First-principles data

We ran r2SCAN+SOC on BiCuP2Se6 in R-3, rhombohedral (remark: The undoped crystal's own electrons and holes change the coefficient by 10 μV/K or more up to 10¹⁸ per cm³ at 900 K, and the second set's often at heavier doping and lower temperature too. Those values hang on the gap, and on giving electrons and holes the same relaxation time. r2SCAN usually makes a gap too narrow) and found that its Sa (undoped, 600 K) is -568 uV/K and its intrinsic c-axis thermopower at 600 K is 375 uV/K.
We ran DFT-r2SCAN on Ba3La2(CO3)5F2 in C2/m, monoclinic and found that its αe is 17.1.
When K2BaHgAs2 in Pmc2_1, orthorhombic is calculated with r2SCAN+rVV10, the Hg-site Vzz is 46.5 ×10²¹ V/m² and the Hg quadrupolar asymmetry parameter ηQ is 0.01.
When pyrophyllite dehydroxylate (Al2Si4O11) (at T = 300 K) is calculated with r2SCAN+rVV10, the κ_lat (a axis) is 12 W/(m·K) and the phonon thermal conductivity along b is 12 W/(m·K).
We ran r2SCAN+SOC on Ba3CaFe2O9 in P63/mmc and found that its local orbital moment on Fe for spin quantisation along the c axis is 0.005 Bohr magnetons and its orbital moment of Fe for a-axis magnetisation is 0.003 Bohr magnetons.
We ran r2SCAN+SOC on L10 MnIr in P4/mmm, tetragonal and found that its magnetic anisotropy constant K is -22.3 MJ/m³ and its MAE is -3.8 meV per magnetic atom.
When BaAuAl2 in R-3m is calculated with DFT-r2SCAN, the magnitude of the Au quadrupole coupling constant is 261 MHz and the highest-frequency Au NQR line is 130 MHz.
When Ag2GeS3 in Cmc21 is calculated with GW (G0W0@r2SCAN), the calculated minimum direct band gap is 1.99 eV, the calculated band-gap energy (incl. SOC) is 1.88 eV and the calculated min. direct gap (incl. SOC) is 1.95 eV. In experiments on Ag2GeS3 (Cmc21), the smallest direct gap is 2.13 eV (powder, UV-vis diffuse reflectance) and the band gap is 1.98 eV (optical absorption edge).
We ran DFT-r2SCAN on Zr3NiIr2Zn2Al in Amm2 and found that its Ir-site Vzz is 34.6 ×10²¹ V/m² and its Ir quadrupolar asymmetry parameter ηQ is 0.15.
We ran DFT-r2SCAN on VPd3Pt4 in I4/mmm and found that its Pt-site Vzz is -5.57 ×10²¹ V/m² and its Pt quadrupolar asymmetry parameter ηQ is 0.21.
When Mg3In2Se6 in R3, rhombohedral is calculated with r2SCAN+rVV10, the Mg c-axis RMS displacement at 298 K is 0.135 Å, the rms vibrational amplitude of magnesium in a direction perpendicular to c at 298 K is 0.127 Å, the In c-axis RMS displacement at 298 K is 0.122 Å, the rms vibrational amplitude of indium in a direction perpendicular to c at 298 K is 0.125 Å, the Se c-axis RMS displacement at 298 K is 0.124 Å and the rms vibrational amplitude of selenium in a direction perpendicular to c at 298 K is 0.122 Å.
We ran r2SCAN+rVV10 on the 197Au Mössbauer spectrum of Tl2BiAuCl6 in P1 and found that its ΔEQ(Au) is -3.66 mm/s, its Au-site Vzz is -34.2 ×10²¹ V/m² and its Au quadrupolar asymmetry parameter ηQ is 0.20.
We ran HSE06+SOC on holes in CsAlF4·2H2O in C2/c, monoclinic (remark: The holes are so heavy that they may hop rather than move in bands, which the calculation assumes) and found that its Seebeck coefficient at 300 K and a carrier concentration of 1e+18 cm⁻³ is 764 uV/K, its Seebeck coefficient at 300 K and a carrier concentration of 1e+19 cm⁻³ is 566 uV/K, its Seebeck coefficient at 300 K and a carrier concentration of 1e+20 cm⁻³ is 368 uV/K and its Seebeck coefficient at 300 K and a carrier concentration of 1e+21 cm⁻³ is 174 uV/K.
We ran r2SCAN+rVV10 on TiN(001) on SiO2(001) (α-cristobalite structure) (remark: this method failed a lab check: a work of adhesion's change between two substrates) and found that its work of separation W_sep is 0.97 J m-2, its adhesion energy Wad (capped at twice the metal's surface energy) is 0.97 J m-2 and its wetting angle θ is 120 degrees.
We ran r2SCAN+SOC on Co3CuGa4 in P4/mmm, tetragonal and found that its magnetic anisotropy constant K is -0.047 MJ/m³ and its MAE is -0.0094 meV per magnetic atom.
We ran DFT-r2SCAN on Zr3VZn8 in R3m, rhombohedral and found that its energy above the hull (EAH) is 3 meV/atom.